Simulation summary

According to PET-OMat-S (machine-learned potential), B3 BeSe has a volume of 17.4 Å³/atom.

According to DFT (PBEsol), cubic LuH<sub>2</sub> has a volume of 10.2 Å³/atom. In experiments on it, the volume is 10.62 Å³/atom (diffraction).

At the PET-OMAD-S (machine-learned potential) level, Cs3RbBr4 (space group Pm-3m) shows a volume of 45.1 Å³/atom.

According to DFT (PBEsol), GaAlN2 (space group P4/mmm) (-1% uniaxial strain along [001]) has a volume of 8.8 Å³/atom.

According to AM05, fcc Zr has a volume of 22.4 Å³/atom. Measurements on Zr (Im-3m) find a volume of 23.72 Å³/atom (diffraction).

According to DFT (PBE), AlB2-type NbB2 (space group P6/mmm) has a volume of 9.2 Å³/atom.

According to PET-OMat-S (machine-learned potential), 2H delafossite AgAlO<sub>2</sub> has a volume of 11.4 Å³/atom. As measured, it has a volume of 11.09 Å³/atom (diffraction).

At the PET-MAD-S 1.6 (machine-learned potential) level, orthorhombic FeAs<sub>2</sub> (space group Pnnm) (uniaxially strained by -1.5% along [100]) shows a volume of 14.9 Å³/atom. When unstrained FeAs2 (Pnnm) is measured, the volume is 15.19 Å³/atom (diffraction).